Computed values

crystal	space group	case	lab value	theory	remark	result
Mg1 Mo1 Pt6	P4/mmm	neutral missing Pt atom (next to 4 Mo and 8 Pt), 32-atom supercell	-	r²SCAN	-	mean radial shift ⟨Δr⟩ of the defect's first neighbours (negative if inward) -0.072 Å; maximum host-atom displacement Δr_max 0.099 Å
Al1 Ga1 K2 Se4	C2	-	-	GGA-PBEsol	-	electron effective mass m* 0.26 m₀
Cl2 O4 Pb1 Sb2 Sn1	Amm2	-	-	HSE	-	theoretical bandgap energy 2.5 eV
BaPt4Al4	-	(101) film, about 8 Å thick (on the ordered crystal's own axes)	-	HISS+SOC	doubtful	density of states within about 0.2 eV of the Fermi energy 0.335 states/eV per atom
PdPt5CoAl2	Fmm2	-	-	EAM (force field)	-	θD from elastic constants 285.1 K
Ge7 S2 Se1 Te4	Cm	neutral Te interstitial, 42-atom supercell, referenced to the pure elements	-	rev-vdW-DF2	doubtful: it includes the strain energy of another functional's geometry	energy of formation 3.4 eV
La6Ga2NO	I4/mmm	Ce substituting for La, 1 in 18	-	GGA-PBEsol	-	density of states within about 0.4 eV of the Fermi energy 0.823 states/eV per atom; DOS spin polarization near EF 15.26 %; cell spin magnetic moment 0.799 Bohr magnetons; largest atomic spin magnetic moment 0.584 Bohr magnetons
Al1 N2 Sc1	P3m1	substitutional Ge impurity at the Al site (site 1 of 2), 1-in-8 replacement	-	HSE	-	theoretical width of the largest electronic gap close to EF 3.985 eV; theoretical HOMO-LUMO gap 0.000 eV
(10-10) Ca1 O2 Zn1 surface	P3121	6.3 Å slab	-	HSE	-	theoretical bandgap energy 3.7 eV
(001) FeB-type lanthanum monosilicide surface	-	12.0 Å slab	bulk LaSi (Pnma): band gap 0 eV (a metal, no gap)	r²SCAN	-	theoretical bandgap energy 0.0 eV
(100) Hf2 O8 Ti1 W1 surface	Imm2	10.0 Å slab	-	BLYP	-	density of states within about 0.2 eV of the Fermi energy 0.321 states/eV per atom; DOS spin polarization near EF 69.41 %; largest atomic spin magnetic moment 1.465 Bohr magnetons
W2Mo3S6Se4	Cm	-	-	MACE-MPA-0+D3(BJ) (machine-learned potential)	-	bulk modulus 71 GPa
As2 Ba1 Fe1 Mn1	I-4m2	-	-	r²SCAN	doubtful	density of states within about 0.2 eV of the Fermi energy 0.573 states/eV per atom; DOS spin polarization near EF -4.94 %
GdNiO3	Pnma	(100) surface, 5.5 Å film	-	r²SCAN	-	magnetic moment per atom 1.6 μB per atom
Bi2 Ca1 O6	P-31m	-	-	GGA-PBEsol	doubtful	mh* (harmonic average over directions) 3.535 m₀
(001) C2 Cs1 N5 surface	C2/c	6.0 Å slab	-	GGA-PBEsol	-	surface energy per unit area 0.1 J/m2